Computed values

* trigonal Ti2HfCN2 (P3m1): MACE-MPA-0 (machine-learned potential) G_Hill 174.6 GPa, polycrystalline Young's modulus (Hill) 432.1 GPa, second-order elastic constant C11 505.0 GPa, second-order elastic constant C12 158.2 GPa, second-order elastic constant C13 166.0 GPa, second-order elastic constant C33 480.8 GPa
* orthorhombic Rh2Sn(0 1 0) surface (Pnma), 6.3 Å film: SevenNet-l3i5 (machine-learned potential) surface energy σ 1.35 J m-2
* chalcopyrite CuGaSe2 (I-42d), (110) surface, 7.8 Å film: HSE06 hybrid DFT theoretical E_g^dir 2.200 eV [measured: bulk CuGaSe2 (chalcopyrite, I-42d): band gap 1.63 eV (298 K, one of two listed values)]
* orthorhombic PdNiGe2 (Pmc21): BLYP (remark: doubtful: it includes the strain energy of another functional's geometry) ΔE_f -0.16 eV/atom
* rhombohedral Sb2FeGaO6 (R3), tin incorporated on the antimony sublattice (SnSb) (site 2 of 2), 1 in 6: DFT (PBE) cell length a 5.572 angstrom, lattice parameter c 14.22 angstrom, average bond length at the dopant site (3 nearest neighbors) 2.112 angstrom, per-atom volume change ΔV/V_0 -4.747 %
* monoclinic HfSiN2O (Cm): DFT (PBE) ΔE_f -1.69 eV/atom
* orthorhombic NiGe (Pnma): WC near-Fermi-level density of states (DOS, window half-width ≈ 0.4 eV) 0.311 states/eV per atom
* orthorhombic zinc monoarsenide(0 1 0) surface (Pbca), 11.0 Å film: DFT (PBE) electron affinity χ 3.96 eV
* InAlPSb (Pmm2): HSEsol (remark: doubtful: the step to a band edge, which was taken from another method's bands, may not hold here) theoretical band gap E_g 0.00 eV
* c-boron nitride: GFN1-xTB (tight binding) G_Hill 359.3 GPa, polycrystalline Young's modulus (Hill) 824.6 GPa, second-order elastic constant C11 752.0 GPa, second-order elastic constant C12 208.6 GPa, second-order elastic constant C44 433.3 GPa [measured: shear modulus 405 GPa (cubic (c-BN)), Young's modulus 850 GPa (cubic, polycrystal, bulk, 100 nm indent depth, nanoindentation), C11 820 GPa, C12 190 GPa (cubic (c-BN)), C44 480 GPa]
* Co2GeSi (C2/m): MACE-MPA-0 (machine-learned potential) average volume per atom 12.6 Å3/atom
* CoNi3Si4 (Pm), under +2% of biaxial strain in the (100) plane (on the ordered crystal's own axes): DFT (PBEsol) near-Fermi-level density of states (DOS, window half-width ≈ 0.4 eV) 0.305 states/eV per atom
* Sc3In, (111) film, about 8 Å thick, with Cd for the outermost In: DFT (PBEsol) near-Fermi-level density of states (DOS, window half-width ≈ 0.2 eV) 1.655 states/eV per atom
* monoclinic GaAl5N6 (Cm): DFT (PBE) cell length a 11.49 angstrom, lattice constant b 3.143 angstrom, lattice parameter c 7.431 angstrom
* α-tantalum hemicarbide: DFT (PBEsol) cell length a 3.097 angstrom, lattice parameter c 4.923 angstrom, calculated density 15.18 g/cc, mean nearest-neighbour (NN) spacing 2.179 angstrom, minimum nearest-neighbour distance 2.179 angstrom [measured: a = 3.1, c = 4.94 Å (CdI2 type (C6)), density 15.1 g/cm³ (298 K)]
* trigonal TaNbCN(11-20) surface (P3m1), 9.0 Å film: DFT-LDA (remark: doubtful: it includes the strain energy of another functional's geometry) surface energy σ 3.63 J m-2
* hexagonal manganese(II) selenide (P63/mmc): WC (remark: not the ground state) near-Fermi-level density of states (DOS, window half-width ≈ 0.2 eV) 0.767 states/eV per atom, mean Fermi speed 3.860 10⁵ m/s, spin polarisation near the Fermi level -6.35 %, maximum spin magnetic moment on a single atom 3.650 Bohr magnetons
* YScN2 (P4/mmm): DFT (PBE) Debye temperature from elastic constants 708.0 K
* monoclinic Pt3Ni4(1 0 0) surface (C2/m), 10.7 Å film: r2SCAN meta-GGA (remark: doubtful: it includes the strain energy of another functional's geometry) surface energy σ 2.14 J m-2
* hexagonal Ge3Si3N8 (P-6), neutral silicon on the germanium site (SiGe), 28-atom cell: PBE0@PBE theoretical largest spacing between adjacent energy levels near the Fermi level 5.580 eV, theoretical gap between the highest occupied and lowest unoccupied levels 5.580 eV
* antifluorite diberyllium boride, aluminum incorporated on the beryllium sublattice (AlBe), 1 in 32: DFT (PBE) near-Fermi-level density of states (DOS, window half-width ≈ 0.4 eV) 0.256 states/eV per atom
* hcp iridium(10-10) surface, 14.1 Å film: PET-OMat-S (machine-learned potential) surface energy σ 2.21 J m-2
* Hf4CP4 (I4/mmm), (100) surface, 6.8 Å film: PET-OMat-S+D3(BJ) (machine-learned potential) surface energy σ 1.07 J m-2
* rhombohedral bismuth(0001) surface (R-3m), 3.9 Å film: DFT (PBEsol) surface energy σ 0.24 J m-2 [measured: Bi (phase not stated): mean surface energy 0.55 J/m² (523 K)]